Computed values

In4GaN5 [R-3m] by PET-MAD-S 1.6 (machine-learned potential) -> elastic constant C44 95.93 GPa, Poisson's ratio (Hill average) 0.301, longitudinal speed of sound in a polycrystal 6.158 km/s, transverse speed of sound in a polycrystal 3.287 km/s, elastic Debye temperature 478.2 K
AgCd2AlO4 [P2/m] by DFT-PBE -> volume 12.5 Å³ per atom
α-magnesium hydride by DFT-PBE -> volume 10.2 Å³ per atom [experiment: volume 10.27 Å³/atom (diffraction)]
Sn<sub>5</sub>MgO<sub>6</sub> [P4mm, tetragonal], (001) plane strained biaxially by +0.75% by PBE+D3(BJ) -> volume 17.5 Å³ per atom
gold (Au) by revTPSS -> bulk modulus 176 GPa [experiment: bulk modulus 180 GPa (fcc)]
Ti<sub>3</sub>Lu<sub>4</sub>O<sub>12</sub> [R-3, rhombohedral] by DFT-PBEsol -> mean electron effective mass 1.42 electron masses
Sn<sub>2</sub>Na [Fd-3m, cubic] by DFT-PBEsol (remark: doubtful) -> density of states within about 0.4 eV of the Fermi level 0.566 states/eV per atom
WSSe [Pm, monoclinic], -3.6% biaxial (001) strain at constant perpendicular cell length by PET-MAD-S 1.6+D3(BJ) (machine-learned potential) -> energy relative to the unstrained cell 44.39 meV/atom, mean in-plane stress, positive in tension -10.60 GPa